First-principles data

RhAl (P-6m2), on the lattice of RhCo by GGA-PBE → Fermi-level density of states 0.610 states/eV per atom, mean magnitude of the group velocity on the Fermi surface 5.835 10⁵ m/s
Cd4HgZnS6 (Cm, no. 8) by WC → effective mass of electrons 0.08 mₑ
Mn2Ta2O7 (Fd-3m, no. 227), nonmagnetic calculation by GGA-PBE → V/N 10 Å³ per atom
Al3B4N7 (Cm, no. 8), under 6 GPa pressure by rVV10 → computed min. direct gap 3.102 eV
Hf3S4Se2 (P-3m1, no. 164), shear strain of +0.75% between the [0001] and [1-100] directions by r²SCAN+rVV10 → computed VBM–CBM gap 0.4 eV
Ti2V2AlN3 (P63mc, no. 186), under 12 GPa pressure by GGA-PBE → density of states N(E) averaged over approximately EF ± 0.4 eV 0.551 states/eV per atom
η-Mo4Ni2C by GGA-PBE → V/N 13 Å³ per atom
Sn2GePb5 (P3m1, no. 156) by GGA-PBEsol → density ρ 7.530 g/cm3, mean nearest-neighbour distance 2.848 angstrom, a 4.707 angstrom, lattice constant c 30.95 angstrom, average distance from the Pb site to its 4 nearest neighbors 2.910 angstrom
alpha-titanium, (0001) biaxial strain, ε = -1% by MEAM (force field) → V/N 17 Å³ per atom; vs observed: unstrained Ti (P63/mmc): volume 17.66 Å³/atom (diffraction)
CuSn4 (I4/mmm, no. 139) by GGA-PBE → V/N 25 Å³ per atom
PbBi2Te4 (I-4m2), at 3 GPa by optB88-vdW → computed VBM–CBM gap 0.0 eV; vs observed: PbBi2Te4 (phase not stated) at ambient pressure: band gap 0.2 eV (approximate)
TaNbN2 (P-6) by TPSS (remark: doubtful: it includes the strain energy of another functional's geometry) → formation enthalpy -1.1 eV atom⁻¹
NaCl-type calcium telluride by GGA-PBE → computed VBM–CBM gap 1.6 eV; vs observed: optical gap 4.1 eV
NbMoV2O8 (Pmmm) by GGA-PBE → V/N 11 Å³ per atom
ZrTi3O8 (Cm) by GGA-PBEsol → shortest Ti–neighbor distance in the first coordination shell 1.892 angstrom, largest Ti–ligand distance in the first coordination shell 2.068 angstrom
molybdenum disulfide, 2D slab, +1.6% in-plane biaxial strain by HSE → VBM depth below vacuum 6.3 eV
W2Te3S, 2D slab, -1.5% in-plane biaxial strain by Stillinger-Weber (force field) → E_strained − E_unstrained 5.430 meV per atom, mean normal membrane stress (tension positive) -1.735 N/m
CaIr2As2 (I4/mmm, no. 139) by PET-OMat-S (machine-learned potential) → elastic tensor component C11 177.0 GPa, elastic tensor component C12 87.72 GPa, elastic tensor component C13 55.23 GPa, elastic tensor component C33 78.86 GPa, elastic tensor component C44 -24.30 GPa
iron digermanide (Fmmm, no. 69), (110) biaxial strain, ε = +2% by GGA-PBEsol → a 4.980 angstrom, unit-cell edge length b 8.142 angstrom, lattice constant c 8.412 angstrom, density ρ 7.832 g/cm3, mean nearest-neighbour distance 2.521 angstrom, shortest Fe–neighbor distance in the first coordination shell 2.490 angstrom; vs observed: unstrained FeGe2 (tetragonal, I4/mcm): density 7.7 g/cm³
Na2MgZn (P63/mmc, no. 194), fixed Na2MgCd cell by LDA → density of states N(E) averaged over approximately EF ± 0.2 eV 0.495 states/eV per atom
rock-salt magnesium sulfide (Fm-3m, no. 225), under uniaxial strain of -1.5% in the [001] direction by GGA-PBEsol → static dielectric constant κ 14; vs observed: unstrained MgS (rock salt, Fm-3m): static permittivity 11
LiCu2 (P6/mmm) by PET-OMat-S (machine-learned potential) (remark: without LO-TO splitting) → ω_max(Γ) 344 1/cm
Ge2PbC3 (P3m1, no. 156), under uniaxial strain of -0.75% in the [0001] direction by r²SCAN → V/N 14 Å³ per atom
Tl2Ga2SeTe3 (Fmm2, no. 42), under uniaxial strain of -1.5% in the [100] direction by MACE-MPA-0 (machine-learned potential) → V/N 31 Å³ per atom